Calculated properties

Q: What does r²SCAN+rVV10 give for ε1-Cu₃Ge (remark: 34% if the elements aren't told apart)?
A: The percentage of total facet area from the dominant form in the equilibrium morphology is 24 %.

Q: What does HSE06+D3 give for Bi₂PbTe₄ in R3̄m, No. 166?
A: The computed smallest valence-to-conduction band separation at the same k-point is 0.77 eV, the computed electronic band gap Eg with SOC included is 0.18 eV, the crystal density is 8.28 g/cc and the E_hull (compound itself excluded from the hull) is 2 meV/atom.
As measured, it has a band gap of 0.23 eV (an indirect gap, at 17 K, by angle-resolved photoemission, on a single crystal) and a density of 7.92 g/cm³ (trigonal).